Computed values

At the GGA-PBEsol level, GaAl3O6 in R-3 (R-3 chemical order, 50% hetero-pairs) shows a cell volume per atom of 8.9 Å³/atom. According to vdW-DF2, MoCrO3S3 in Pm (P = 1.5 GPa) has a cell volume per atom of 21.2 Å³/atom. According to GGA-PBE, an isolated sheet of HfSn2S4Se2 (remark: doubtful) has an ionization potential of 6.37 eV. According to DFT-LDA, an isolated sheet of GeSe (both in-plane lattice constants changed by +1.6%) has an ionization potential of 4.65 eV. At the GGA-PBE level, AlInO3 in R3c shows a hole conductivity effective mass (directional harmonic mean) of 2.692 m₀. At the GGA-PBEsol level, InAg3O2 in Cmce ((100) plane strained biaxially by -1%) shows a distance from silver to the furthest atom in its first coordination sphere of 2.059 Å. At the PET-OMat-S (machine-learned potential) level, HfTi4N5 in I4/m shows a lowest q = 0 optical phonon frequency ν_opt (minus sign if imaginary) of 157.4 cm^-1. At the GGA-PBE level, SrAuAs in P63/mmc shows a unit cell dimension a of 4.525 Å, a cell length c of 8.606 Å, a D_calc of 7.825 g cm⁻³, a nearest-neighbor distance averaged over all atoms of 2.870 Å, a d_min(Sr–first shell) of 3.384 Å and a distance from strontium to the furthest atom in its first coordination sphere of 3.384 Å. At the GGA-PBE level, Zr2Ti2NbN5 in Immm (P = 16 GPa) shows a D(E) averaged from about 0.2 eV below to about 0.2 eV above EF of 0.379 states/eV per atom. According to GGA-PBE, FePd2PtNi4 in P4mm (uniaxially strained by +1.5% along [001]) has a net magnetic moment μ of 0.82 μB per atom. At the GGA-PBEsol level, Na2HPO4 in P21 (uniaxially strained by +1% along [010]) shows a cell volume per atom of 11.5 Å³/atom. At the GGA-PBEsol level, K2ZrWO6 in P4/mmm shows a cell volume per atom of 13.2 Å³/atom. At the GGA-PBEsol level, PbSrZr2O6 in Amm2 shows a hole conductivity effective mass (directional harmonic mean) of 1.796 m₀ and a ΔE (vs. Cmmm phase) of 12.07 meV/atom. At the SevenNet-0 (machine-learned potential) level, Cr2FeCoO6 in R3 (+1% biaxial strain parallel to (11-20), zero out-of-plane strain) shows an E(ε) − E(0) of 2.047 meV/atom and an average in-plane normal stress (+ tensile, − compressive) of 3.076 GPa. At the DFT-LDA level, NbHf3Se2Te6 in P3m1 (remark: doubtful: it includes the strain energy of another functional's geometry) shows a formation enthalpy of -0.70 eV per atom. According to r²SCAN, a sheet of In3TeSeS has a formation enthalpy of -0.60 eV per atom. According to PBE+D3(BJ), VReS4 in P-3m1 ((0001) plane strained biaxially by +0.5%) has a calculated energy band gap of 0.00 eV. According to revPBE, an isolated sheet of TiSTe (uniaxial ΔL/L0 = -1.5% along the in-plane direction orthogonal to a shortest lattice vector) has a D(E) averaged from about 0.2 eV below to about 0.2 eV above EF of 0.317 states/eV per atom, an E(ε) − E(0) of 1.637 meV/atom and a σ2D (uniaxial, tensile positive) of -0.857 N/m. At the PBE+D3(BJ) level, ZB InP (uniaxially strained by +1% along [111]) shows a cell volume per atom of 25.9 Å³/atom. In the lab, unstrained InP (F-43m) shows a volume of 25.03 Å³/atom (diffraction). At the GGA-PBEsol level, half-Heusler TiCoSb in F-43m (-3% biaxial strain in the (111) plane) shows a lowest q = 0 optical phonon frequency ν_opt (minus sign if imaginary) of 247.5 cm^-1, a direction-averaged optical dielectric constant of 19.58 and a long-wavelength index of refraction (isotropic average) of 4.425. At the PET-MAD-S 1.6 (machine-learned potential) level, In2Ga3AlP6 in Cm shows a cell volume per atom of 22.1 Å³/atom. At the CHGNet 0.3.0 (machine-learned potential) level, Li2TaNbO6 in R3 shows a cell volume per atom of 11.0 Å³/atom. According to DFT-LDA, TaAg3 in Pm-3m has a cell volume per atom of 16.6 Å³/atom. According to GFN1-xTB (tight binding), an isolated sheet of MoSeS has a calculated energy band gap of 1.23 eV. According to GGA-PBEsol, InB4P5 in Cm has a cell volume per atom of 13.6 Å³/atom. According to AM05, NbP in P63/mmc (started as wurtzite) has a formation enthalpy of -0.57 eV per atom. According to GW (G₀W₀@PBEsol), B3 AlP has a calculated energy band gap of 2.35 eV. Experiment gives AlP (F-43m) a band gap of 2.45 eV (300 K, indirect absorption edge). At the revTPSS level, YRh2Si2 in I4/mmm (P = 4 GPa) shows a cell volume per atom of 15.7 Å³/atom. At the GGA-PBEsol level, Fe3CoPt2 in P3m1 (remark: doubtful: the run may have ended in a false, metastable or unconverged electronic or spin state) shows a D(E) averaged from about 0.2 eV below to about 0.2 eV above EF of 1.657 states/eV per atom, a spin polarisation near the Fermi level of -10.05 % and a maximum site-projected spin moment of 2.714 μ_B. At the DFT-LDA level, Co2Al5 in C2/m ((100) plane strained biaxially by +2.4%) shows a distance from cobalt to the furthest atom in its first coordination sphere of 2.734 Å and an out-of-plane strain ε⊥ for the (100) orientation of -2.248 %. At the GGA-PBEsol level, CaMnBi2 in P4/nmm (remark: not the ground state) shows a unit cell dimension a of 4.508 Å, a cell length c of 10.16 Å, a D_calc of 8.251 g cm⁻³ and a nearest-neighbor distance averaged over all atoms of 3.013 Å. Experiment gives it a = 4.498, c = 11.069 Å (295 K, neutron powder diffraction). At the DFT-LDA level, NbMoS3Se in P3m1 shows a formation enthalpy of -1.12 eV per atom.